Simulation summary

formula, space group, system, theory, result, lab value
AgCu2PS4, I-42m, -, MACE-MPA-0 (machine-learned potential), formation energy per atom -0.26 eV/atom, -
Co4IrTi, F-43m, -1.2% uniaxial strain along [001], PET-OMat-S (machine-learned potential), energy difference ΔE with respect to the unstrained lattice 1.169 meV atom⁻¹; uniaxial stress (tension positive) -2.601 GPa, -
LuLiCs2I6, P4/mmm, P4/mmm order with 67% unlike pairs, r2SCAN, relative energy vs. Fm-3m ordering 28.90 meV atom⁻¹, -
ordered AlTe0.5Se0.5, P3m1, -, rev-vdW-DF2, volume 28.1 Å^3/atom, -
LuLaCl2Br4, C2, -, MGGAC, calculated VBM–CBM gap 4.81 eV, -
PtMnSeS3, Cm, -, rev-vdW-DF2, net magnetization 0.46 μB/atom, -
ordered Hg0.375Mg0.625S0.875Se0.125, P3m1, -, r2SCAN, calculated density 4.382 g/cm³; mean NN distance 2.480 Å; cell length a 4.111 Å; cell length c 26.58 Å; ⟨d⟩ from the Mg site to its 4 NNs 2.479 Å, -
PtCu3Ag3, Cmcm, +0.5% biaxial strain in the (100) plane, r2SCAN, density of electronic states g(E) within roughly 0.4 eV on either side of the Fermi level 0.286 states/eV per atom; energy difference ΔE with respect to the unstrained lattice 0.394 meV atom⁻¹; direction-averaged in-plane stress σip (positive for tension) 0.888 GPa, -
AlCu4Ag2, R3m, -, r2SCAN, density of electronic states g(E) within roughly 0.2 eV on either side of the Fermi level 0.274 states/eV per atom, -
Nb5B6, Cmmm, +1% uniaxial strain along [010], CHGNet 0.3.0 (machine-learned potential), volume 11.0 Å^3/atom, -
SrAg2S2, I4/mmm, -, r2SCAN, shear modulus (VRH average) 17.55 GPa; E_VRH 48.30 GPa; C11 110.8 GPa; C12 45.34 GPa; C13 39.28 GPa, -
Fe2Na2OSe2, I4/mmm, spins 90° spiral, LDA, maximum spin magnetic moment on a single atom 2.248 μ_B, "Fe2Na2OSe2 (I4/mmm): ordered moment = 3 μB (powder, for Fe, 57Fe Mössbauer hyperfine field extrapolated to 0 K)"